[OFR2] Mg-Ti-Pd compound Mg2Ti2Pd (space group I4/mmm): formation enthalpy = -0.10 eV atom⁻¹
[LDA] potassium tin hydride (KSnH) (space group Ama2), -1% biaxial strain parallel to (001): theoretical band gap = 0.26 eV
[MACE-MPA-0+D3(BJ) (machine-learned potential)] In2AlBAs4 (space group Amm2), +0.75% biaxial strain parallel to (001): lowest q = 0 optical phonon frequency ν_opt (minus sign if imaginary) = 49.94 cm⁻¹
[DD-RSH-CAM] BaSrAl2Ga2O8 (space group P-3): theoretical min. direct gap = 7.498 eV
[TASK] ZnPb3S3Se (space group R3m): theoretical band gap = 1.07 eV
[HSE06] Al4SbAsBi2 (space group I-4): theoretical band gap = 1.12 eV
[HSE06] scandium sulfide (Sc3S4) (space group I4/mmm), -1.6% biaxial strain parallel to (100): density of electronic states g(E) within roughly 0.2 eV on either side of the Fermi level = 0.211 states/eV per atom, elastic strain energy = 7.536 meV atom⁻¹, average in-plane stress (tensile positive) = -4.033 GPa
[SevenNet-l3i5 (machine-learned potential)] Cd2Zn4SOTe4 (space group C2): formation enthalpy = -0.55 eV atom⁻¹
[PET-OMAD-S (machine-learned potential)] calcium silver antimonide (CaAgSb) (space group P6_3mc): volume = 24.0 Å^3/atom; vs measured: CaAgSb (Pnma): volume 24.75 Å³/atom (diffraction)
[MS1] Ga4PAs2Sb (space group Pmm2): m_e* = 0.04 mₑ
[PBEsol+DMFT] FeGe3Se2Te2 (space group Cm) (remark: not the ground state): maximum long-time d-shell magnetic moment in the paramagnetic phase = 2.878 μB, largest instantaneous d-shell magnetic moment = 2.983 μB
[r2SCAN] LaRuCo2 (space group C2/m): net magnetization = 0.76 μB/atom
[PBEsol] Pd-Tl compound Pd2Tl3 (space group P-3m1), -1.6% biaxial strain parallel to (10-10): density of electronic states g(E) within roughly 0.2 eV on either side of the Fermi level = 0.278 states/eV per atom, elastic strain energy = 4.304 meV atom⁻¹, average in-plane stress (tensile positive) = -2.006 GPa
[r2SCAN] CdHgZn3Te5 (space group Imm2): directionally averaged hole effective mass (harmonic mean) = 0.186 mₑ
[PBEsol+DMFT] Ti-Zn compound TiZn2 (space group P-62m), at the lattice parameters of ScZn2: maximum long-time d-shell magnetic moment in the paramagnetic phase = 0.475 μB, largest instantaneous d-shell magnetic moment = 1.845 μB, quasi-particle mass in units of the bare band mass = 1.403
[PBEsol] tungsten silicide (W3Si4) (space group I4/mmm): density of electronic states g(E) within roughly 0.2 eV on either side of the Fermi level = 0.166 states/eV per atom
[r2SCAN] In2S3 (indium(III) sulfide) (space group C2/m): lowest q = 0 optical phonon frequency ν_opt (minus sign if imaginary) = 43.51 cm⁻¹
[AM05] Ga4BSb5 (space group I-4m2) (remark: doubtful: it includes the strain energy of another functional's geometry): formation enthalpy = 0.06 eV atom⁻¹
[rev-vdW-DF2] LaZrAs2 (space group R-3m): density of electronic states g(E) within roughly 0.2 eV on either side of the Fermi level = 0.448 states/eV per atom, average electron speed at the Fermi level = 5.574 10⁵ m/s
[LDA] W-Ru-Co-Ir compound WRuCoIr (space group Pmmm): density of electronic states g(E) within roughly 0.2 eV on either side of the Fermi level = 0.539 states/eV per atom, average electron speed at the Fermi level = 4.690 10⁵ m/s
[PBEsol] iridium copper zinc silicide (IrCuZn4Si2) (space group P-6m2) (remark: doubtful): phonon-limited basal-plane resistivity at 300 K = 16.83 uOhm cm, phonon resistivity ρ_ph parallel to c at T = 300 K = 90.68 uOhm cm, electron-phonon coupling constant λ = 0.854, mean free path l_e of conduction electrons at 300 K = 7.015 nm
[PBEsol] CdZn5S3Se3 (space group P3m1) (remark: doubtful): average ε_∞ = 6.843, κ_l,avg (300 K) = 10.05 W/m-K, lattice thermal conductivity perpendicular to the c axis at 300 K = 11.36 W/m-K, c-axis κ_lat at 300 K = 7.426 W/m-K, mean phonon thermal conductivity κ_ph at 300 K, excluding phonon-isotope scattering = 10.42 W/m-K, n_∞ (orientational average) = 2.616
[EAM (force field)] Co2PtNi (space group I4/mmm), -3% biaxial strain in the (100) plane (remark: without LO-TO splitting): highest Γ-point phonon frequency = 296 cm⁻¹
[DD-PBE0] CsH2N (space group Cm), +2% biaxial strain parallel to (100): theoretical min. direct gap = 4.932 eV